formula & space group & system & measured & method & remark & result \\
\hline
Li$_2$NiZrO$_4$ & C2/m & ε_[010] = -2.4%, uniaxial & - & DFT (LDA) & - & net moment 0.25 μB/atom \\
In2CoNiBi2 & R3m & - & - & DFT-PBE & - & density of states within about 0.2 eV of the Fermi level 0.690 states/eV per atom \\
Na$_6$S$_5$O & P31m & (0001) plane strained biaxially by -1% & - & DFT-PBEsol & - & volume 20.4 Å³/atom \\
Cs2SiF6 & Fm-3m & -2% uniaxial strain along [111] & - & PET-MAD-S 1.6 (machine-learned potential) & - & energy relative to the unstrained cell 0.510 meV/atom; uniaxial stress, positive in tension -0.458 GPa \\
La$_2$CrNiO$_6$ & Fm$\bar{3}$m & - & - & r2SCAN+rVV10 & - & density of states within about 0.2 eV of the Fermi level 0.642 states/eV per atom; spin polarisation near the Fermi level 100 %; largest spin moment on one atom 2.399 μB \\
Y$_2$Re$_2$AlSb & Amm2 & lattice parameters set to Y$_2$Mn$_2$AlSb values & - & DFT-PBEsol & - & mean distance to the nearest neighbour 2.708 Å; mean distance from the Re site to its 5 nearest neighbours 2.622 Å \\
LaZn$_2$Pt$_3$ & Cmmm & +1.6% uniaxial deformation along [010], cell otherwise fixed & - & PET-OMat-S (machine-learned potential) & - & energy relative to the unstrained cell 2.428 meV/atom; uniaxial stress, positive in tension 2.576 GPa \\
CuAlH$_4$ & Cmmm & - & - & PBE+D3(BJ) & - & energy of formation 0.12 eV/atom \\
t-ZrO$_2$ & - & (001) plane strained biaxially by -0.5% & ZrO2 (tetragonal, P42/nmc): refractive index = 2.05 (film, visible region, approximate); unstrained ZrO2 (baddeleyite, P21/c): size of the birefringence = 0.07 (single crystal, at 589 nm); unstrained ZrO2 (tetragonal, P42/nmc): electronic permittivity = 4.9 (average over directions) & DFT-PBEsol & - & lowest optical phonon at the zone centre (negative if imaginary) 127.6 cm⁻¹; mean electronic relative permittivity 5.588; long-wavelength refractive index (mean over directions) 2.364; birefringence (extraordinary less ordinary index) -0.115 \\
Ti2CoCu & P4mm & - & - & EAM (force field) & - & elastic constant C44 79.81 GPa; Poisson's ratio (Hill average) 0.370; longitudinal speed of sound in a polycrystal 5.118 km/s; transverse speed of sound in a polycrystal 2.325 km/s; elastic Debye temperature 319.9 K \\
WMoS$_4$ & P$\bar{3}$m1 & - & WMoS4 (alloy, P63/mmc): smallest direct gap = 1.85 eV (photoluminescence) & HSEsol & - & theoretical smallest direct gap 2.006 eV \\
VFe$_6$Co$_5$ & Cmmm & under +2.25% shear between [100] and [010] & - & DFT-PBE & doubtful & density of states within about 0.4 eV of the Fermi level 0.790 states/eV per atom; spin polarisation near the Fermi level -43.69 %; largest spin moment on one atom 2.793 μB; energy relative to the unstrained cell 2.170 meV/atom; shear stress 2.707 GPa \\